Computed values

K2NaCl3 (P-3m1, No. 164) (P-3m1 order with 33% unlike pairs) was studied in PBE, where its average volume per atom equals 29.1 Å³ per atom.
Within PBE, MgScAlO4 (R3m) is found to have an average volume per atom of 11.1 Å³ per atom.
Y3In4AlN8 (C222) (+3% uniaxial strain along [100]) was studied in MACE-MPA-0+D3(BJ) (machine-learned potential), where its average volume per atom equals 13.1 Å³ per atom.
Within PBEsol, Fe (Fm-3m) (remark: doubtful) is found to have an average volume per atom of 10.0 Å³ per atom. Experimentally, it has a volume of 11.58 Å³/atom (diffraction).